First-principles data

PBEsol run on SnSiO4 [Pmn21], +1.5% biaxial strain in the (100) plane, other dimensions held finished: computed minimum direct energy gap = 1.656 eV
PBEsol run on S₂SeSn₄Te, free-standing 2D crystal finished: computed minimum direct energy gap = 0.805 eV
r2SCAN+rVV10 run on AlO₃Sc [R32] finished: computed minimum direct energy gap = 5.041 eV
PBEsol run on beta-Ge3N4 [P63/m], +0.75% biaxial strain in the (0001) plane finished: computed minimum direct energy gap = 1.923 eV
LDA run on Li₂O₆TiW [P4/mmm] finished: computed minimum direct energy gap = 0.829 eV
HSE06@PBE run on CdS [P6₃mc] finished: computed minimum direct energy gap = 2.051 eV; vs measured: CdS (sphalerite, F-43m): band gap = 2.4 eV
r2SCAN run on O₈Si₃Ti [P3], pressure: 1.5 GPa finished: computed minimum direct energy gap = 4.939 eV
PBE0@PBE run on CdCl2 [P-4m2] finished: computed minimum direct energy gap = 5.060 eV; vs measured: CdCl2 (R-3m): band gap = 6.4 eV (single crystal, near-normal-incidence reflectance)
PBE0@PBE run on ZnWO4 [P2/c] finished: computed minimum direct energy gap = 5.386 eV
GFN1-xTB (tight binding) run on Ge₄Si₃Sn [P4̄m2], +0.8% [001] uniaxial strain finished: computed minimum direct energy gap = 0.393 eV
PBEsol run on Na₃SSe₅Y₃ [Cm], pressure: 4 GPa finished: computed minimum direct energy gap = 2.131 eV
PBE0 run on CdHgSe2 [P-4m2] finished: computed minimum direct energy gap = 1.196 eV